Computed values

HSE run on monoclinic CdCu2SiS3Se in No. 8, substitutional Te impurity at the S site (Te_S) (site 1 of 2), 1 in 12 finished: computed widest gap near the Fermi level = 1.777 eV, computed gap between filled and empty levels = 1.777 eV
DSH run on tetragonal ZnCu2I4 in No. 111 finished: computed widest gap near the Fermi level = 3.765 eV, computed gap between filled and empty levels = 3.765 eV; vs lab value: ZnCu2I4 (I-42m): band gap = 3.1 eV (film, optical absorption)
HSE run on tetragonal HfSrO3 in No. 140, substitutional Ag impurity at the Hf site (Ag_Hf), 1 in 6 finished: computed widest gap near the Fermi level = 3.377 eV, computed gap between filled and empty levels = 0.000 eV; vs lab value: undoped HfSrO3 (cubic perovskite, Pm-3m): band gap = 6.1 eV
evGW0@r2SCAN run on wurtzite MgSe in P63mc, Ca substituting for Mg, 1 in 18 finished: computed widest gap near the Fermi level = 4.475 eV, computed gap between filled and empty levels = 4.475 eV; vs lab value: undoped MgSe (zinc blende, F-43m): band gap = 4.05 eV (300 K)
DFT-LDA run on HfZr2S6, sheet finished: computed widest gap near the Fermi level = 1.049 eV, computed gap between filled and empty levels = 1.049 eV
evGW0@r2SCAN run on monoclinic GeNO2 in No. 6 finished: computed widest gap near the Fermi level = 6.471 eV, computed gap between filled and empty levels = 6.471 eV
PBEsol0 run on monoclinic Cu2KRb3P2 in No. 6, neutral missing Rb atom (v_Rb) (site 3 of 3), 32-atom cell finished: computed widest gap near the Fermi level = 1.446 eV, largest spin moment on one atom = 0.106 μB
rev-vdW-DF2 run on γ-MoNa2O4 finished: computed widest gap near the Fermi level = 4.266 eV, computed gap between filled and empty levels = 4.266 eV; vs lab value: MoNa2O4 (Fd-3m): optical gap = 4.57 eV (absorption edge from [F(R)hv]^2 plot, UV-Vis diffuse reflectance)
RS-DDH run on Li3NbO4 in I-43m finished: computed widest gap near the Fermi level = 6.442 eV, computed gap between filled and empty levels = 6.442 eV
HSE run on InAl3P2As2 in Pm finished: computed widest gap near the Fermi level = 1.712 eV, computed gap between filled and empty levels = 1.712 eV
HSE run on ZnGeO3 in Pnma, Bi substituting for Ge, 1 in 8 (remark: doubtful) finished: computed widest gap near the Fermi level = 1.380 eV
GGA-PBEsol run on monoclinic V2K4O7 in No. 12, substitutional Se impurity at the O site (Se_O) (site 1 of 3), 14.3% Se finished: computed widest gap near the Fermi level = 2.672 eV, computed gap between filled and empty levels = 2.672 eV